Computed values

Zn2PF (#166) was studied in DFT-PBEsol, where its volume equals 14.6 A^3/atom. Within DFT (LDA), diamond cubic Sn (remark: without LO-TO splitting) is found to have a highest optical phonon frequency at Γ of 188 1/cm. In the lab, Sn (alpha (diamond cubic), Fd-3m) shows a highest zone-centre phonon of 196.7 cm⁻¹ (film, 300 K, Raman mapping). Within DFT-PBE, MgNa2F4 (#139) is found to have a theoretical smallest valence-to-conduction band gap at the same k-point of 6.117 eV. Sn3STe2 (I4/mmm) was studied in DFT-PBEsol, where its volume equals 28.7 A^3/atom. Nb2ZrHf2N5 (#166) (ε_biax = -1% in the (0001) plane) was studied in MACE-MPA-0 (machine-learned potential), where its volume equals 11.4 A^3/atom. Within PET-OMAD-S+D3(BJ) (machine-learned potential), Li2PBiO6 (#146) (remark: without LO-TO splitting) is found to have a highest optical phonon frequency at Γ of 717 1/cm. GaBNP (#187) was studied in HSE06@PBE, where its theoretical electronic band gap equals 1.38 eV. Within AM05, Ta2O5 (Cmmm) (remark: doubtful) is found to have an electron effective mass m* of 0.40 m0. Within PBE+D3(BJ), 3R-MoSSe (#160) is found to have a VRH shear modulus G of 44.86 GPa, an E_VRH of 107.9 GPa, a stiffness matrix element C11 of 210.4 GPa, a stiffness matrix element C12 of 49.27 GPa and a stiffness matrix element C13 of 17.23 GPa. Within DFT (LDA), MoW2S6 (#156) (+3% equibiaxial strain in (0001), other strain components zero) is found to have a theoretical smallest valence-to-conduction band gap at the same k-point of 1.295 eV. Within PET-OMat-S (machine-learned potential), Cd6S3Se2Te (P2/m) is found to have a formation enthalpy of -0.43 eV/atom. Within DFT-r2SCAN, Ag3Ca3AsP2 (#189) (P-62m ordering, 44% unlike pairs) is found to have a formation enthalpy of -0.88 eV/atom.